Simulation summary

Nb$_2$Si$_6$Ti [C222, orthorhombic] was studied in r2SCAN, where its electronic density of states near the Fermi level (within about 0.2 eV) equals 0.242 states/eV per atom. Sn3S2Se4 [Cm] (+1.5% biaxial strain in the (001) plane) was studied in rVV10, where its strain energy equals 2.274 meV per atom and its direction-averaged in-plane stress σ$_{ip}$ (positive for tension) equals 0.907 GPa. Within PBEsol, Ag$_2$Se$_2$SnTe [Cmc2$_1$, orthorhombic] (remark: without LO-TO splitting) is found to have a highest-frequency Γ mode without LO–TO splitting of 233 cm-1. Within PBEsol, Li$_2$RaS$_4$Si [I$\bar{4}$2m, tetragonal] is found to have an atomic volume of 22.2 Å³ per atom. Within LDA, Pt3Si2 [Cmcm] is found to have an electronic density of states near the Fermi level (within about 0.4 eV) of 0.330 states/eV per atom. Within HSE06, F$_6$Li$_2$MoNa [R$\bar{3}$, rhombohedral] (remark: without LO-TO splitting) is found to have a highest-frequency Γ mode without LO–TO splitting of 533 cm-1. Within AM05, Pt3Pd [I4/mmm] is found to have an atomic volume of 14.8 Å³ per atom. Within PBEsol, B$_4$ScY [P6/mmm, hexagonal] is found to have an in-plane ρ$_0$ × λ (⊥ c) of 9.850 10⁻¹⁶ Ω m², a ρλ along the c-axis of 12.48 10⁻¹⁶ Ω m², a Poisson's ratio ν$_H$ in the Hill approximation of 0.132, a longitudinal sound velocity v$_l$ (polycrystalline) of 9.678 km/s, an aggregate shear-wave velocity V$_S$ of 6.304 km/s and an elastic Debye temperature θ$_D$ of 931.3 K. Within PBEsol, Cs$_2$I$_4$Se [I4/mmm, tetragonal] (biaxial ε$_∥$ = -1.2%, (001) plane) (remark: without LO-TO splitting) is found to have a highest-frequency Γ mode without LO–TO splitting of 153 cm-1. Within RPA@r2SCAN, TiTaWAl [F-43m] is found to have a formation energy of -0.17 eV atom⁻¹. SrYScTe4 [P2/m] was studied in GW (G0W0 from r2SCAN), where its calculated bandgap energy equals 1.71 eV. PdSi$_2$V [P4/mmm, tetragonal] was studied in HSEsol, where its electronic density of states near the Fermi level (within about 0.2 eV) equals 0.493 states/eV per atom and its mean magnitude of the group velocity on the Fermi surface equals 5.088 10⁵ m/s. BaY2O4 [Fd-3m] was studied in r2SCAN50, where its calculated bandgap energy equals 7.92 eV. BNb$_2$ [R3m, rhombohedral] was studied in r2SCAN, where its formation energy equals -0.29 eV atom⁻¹. Within PBEsol, Pb4Bi2O [I4/mmm] (remark: without LO-TO splitting) is found to have a highest-frequency Γ mode without LO–TO splitting of 140 cm-1. Within PBEsol, La$_2$NSnY [P4/mmm, tetragonal] is found to have a formation energy of -1.08 eV atom⁻¹. Within PET-OMAD-S+D3(BJ) (machine-learned potential), Cd2ZnSeSTe [Imm2] is found to have an atomic volume of 25.9 Å³ per atom. Within HISS, FeLa$_2$MnO$_6$ [R$\bar{3}$, rhombohedral] is found to have a calculated bandgap energy of 2.43 eV. Within HSEsol, AgAl$_2$Ti [P4mm, tetragonal] is found to have an electronic density of states near the Fermi level (within about 0.2 eV) of 0.383 states/eV per atom and a mean magnitude of the group velocity on the Fermi surface of 5.472 10⁵ m/s. Within HISS, BaZnGa [P-6m2] is found to have an elastic Debye temperature θ$_D$ of 163.7 K. KNa3Te2 [P-4m2] was studied in PBEsol, where its isotropic shear modulus μ (Hill approximation) equals 8.11 GPa, its E$_{VRH}$ equals 21.19 GPa, its C$_{11}$ equals 30.38 GPa, its C$_{12}$ equals 12.29 GPa and its C$_{13}$ equals 11.96 GPa. Within PET-OMAD-S (machine-learned potential), Cu3AsS4 [P-43m] (+2.4% biaxial strain in the (001) plane) is found to have a strain energy of 4.679 meV per atom and a direction-averaged in-plane stress σ$_{ip}$ (positive for tension) of 1.742 GPa. ordered AlP$_{0.8}$Sb$_{0.2}$ [R3m, rhombohedral] was studied in PBEsol, where its formation energy equals -0.44 eV atom⁻¹. Within r2SCAN, BaSr3SbBr5 [Imm2] is found to have a CBM effective mass of 0.43 m₀. ordered Rb$_{0.5}$K$_{0.5}$Cl [Fm$\bar{3}$m, cubic] was studied in SOGGA, where its CBM effective mass equals 0.37 m₀. Within r2SCAN, Ba$_2$O$_3$Sc [Immm, orthorhombic] (-0.75% [001] uniaxial strain) is found to have an electronic density of states near the Fermi level (within about 0.2 eV) of 0.123 states/eV per atom, a strain energy of 0.435 meV per atom and a uniaxial normal stress (compression negative) of -1.018 GPa. As measured, MgTe (P63mc) at ambient pressure has a volume of 33.00 Å³/atom (diffraction). wurtzite MgTe (at a pressure of 4 GPa) was studied in HSE06, where its atomic volume equals 30.9 Å³ per atom. Within rSCAN, InPtTi$_6$ [Pm$\bar{3}$, cubic] is found to have an electronic density of states near the Fermi level (within about 0.2 eV) of 1.064 states/eV per atom. Ga$_2$SbSe$_3$Te [Cm, monoclinic] was studied in PBEsol, where its formation energy equals -0.30 eV atom⁻¹. Y2ScAlO6 [C2/m] was studied in OFR2, where its CBM effective mass equals 0.97 m₀. Within PBEsol, Au$_2$RuZr [P4/mmm, tetragonal] is found to have a formation energy of -0.43 eV atom⁻¹. Br$_3$ClLi$_2$Zn [Cm, monoclinic] was studied in SG4, where its isotropic shear modulus μ (Hill approximation) equals 5.81 GPa, its E$_{VRH}$ equals 15.18 GPa, its highest Γ-point phonon frequency of the simulation cell equals 343.5 cm-1, its enthalpy of mixing ΔH$_{mix}$ from the P$\bar{4}$2m end members Li$_2$ZnBr$_4$ and Li$_2$ZnCl$_4$ equals 1.277 meV per atom, its Poisson's ratio ν$_H$ in the Hill approximation equals 0.308 and its longitudinal sound velocity v$_l$ (polycrystalline) equals 2.555 km/s.